{"compound": "rock salt NaI", "method": "r2SCAN+D3(BJ)", "remark": "without LO-TO splitting", "highest-frequency Γ mode without LO–TO splitting [cm⁻¹]": 127, "experimental value": "NaI (Fm-3m): highest zone-centre phonon 115 cm⁻¹ (film, far-infrared transmission)"}
{"compound": "Li3Bi", "space_group": "P6_3/mmc", "system": "+1.6% uniaxial strain along [11-20]", "method": "PET-OMat-S (machine-learned potential)", "remark": "without LO-TO splitting", "highest-frequency Γ mode without LO–TO splitting [cm⁻¹]": 388}
{"compound": "Sn3SiC4", "space_group": "P-43m", "system": "-1.6% biaxial strain in the (001) plane", "method": "DFT (LDA)", "remark": "without LO-TO splitting", "highest-frequency Γ mode without LO–TO splitting [cm⁻¹]": 724}
{"compound": "diamond-cubic Ge", "space_group": "Fd-3m", "method": "vdW-DF2", "remark": "without LO-TO splitting", "highest-frequency Γ mode without LO–TO splitting [cm⁻¹]": 231, "experimental value": "highest zone-centre phonon 300.5 cm⁻¹ (diamond cubic, 300 K, micro-Raman spectroscopy)"}